First-principles data

According to PET-MAD-S 1.6 (machine-learned potential), Ru2TaTi [No. 123] (remark: without LO-TO splitting) has a highest Γ-point phonon frequency of 238 cm⁻¹. At the DFT (r2SCAN) level, LiYAgP2 [Pmmm] (-2% uniaxial strain along [010]) shows a calculated band gap E_g of 0.00 eV. According to DFT-PBE, zinc-blende aluminum arsenide [No. 216] (+2.4% [001] uniaxial strain) has a reciprocal of the direction-averaged inverse hole effective mass of 0.225 m₀, an E(ε) − E(0) of 3.100 meV/atom and a uniaxial stress σ (positive in tension) of 1.823 GPa. At the DFT-PBEsol level, Nb2AsP [Cm] (-2% uniaxial strain along [001]) shows a volume of 16.2 Å³ per atom. At the PET-OMAD-S (machine-learned potential) level, ZnPdBaAs2 [No. 12] shows a ΔE_f of -0.69 eV atom⁻¹. According to MACE-MPA-0 (machine-learned potential), Zr2NbCN2 [No. 107] has a ΔE_f of -1.28 eV atom⁻¹. According to DFT (LDA), Hf2ZrNbO8 [Amm2] (+1.5% shear strain between [001] and [010]) (remark: doubtful) has a near-Fermi-level density of states (DOS, window half-width ≈ 0.4 eV) of 0.313 states/eV per atom. According to rev-vdW-DF2, rock-salt silicon carbide has a volume of 8.3 Å³ per atom. In experiments on SiC (R3m), the volume is 10.36 Å³/atom (diffraction). According to DFT-PBE, Na3H6VO7 [R3] (remark: doubtful) has a reciprocal of the direction-averaged inverse hole effective mass of 7.180 m₀. At the PET-MAD-S 1.6 (machine-learned potential) level, TaO2F (tantalum dioxyfluoride) [No. 123] (-1.2% [001] uniaxial strain) shows a lowest zone-center optical phonon frequency (negative if imaginary) of -111.8 cm⁻¹. According to PBE+U, CuGd4LiO7 [No. 12] has a lattice constant a of 12.34 angstrom, a b of 3.783 angstrom, a unit cell dimension c of 8.168 angstrom and a ∠(a, c) of the conventional cell of 108.7 deg. At the DFT-PBE level, Ti2CaSrO6 [No. 44] shows a volume of 12.0 Å³ per atom. According to PBE0, Pb2GeSe3 [No. 164] has a calculated direct gap E_g,dir of 0.920 eV. At the DFT-PBE level, TaZrSiGe [No. 31] (cell parameters taken from TiTaSiGe) shows a mean distance to the closest neighbouring atom of 2.593 angstrom and a mean Zr-site bond distance (CN = 11) of 2.865 angstrom. At the HSE06@PBE level, a sheet of PtSe2 (+2% uniaxial strain in its plane, at right angles to a shortest lattice vector) shows a CBM depth below vacuum of 4.22 eV. According to hybrid DFT (HSE06), InAl2GaO6 [R3] (+1% biaxial strain in the (0001) plane) has a calculated direct gap E_g,dir of 4.435 eV.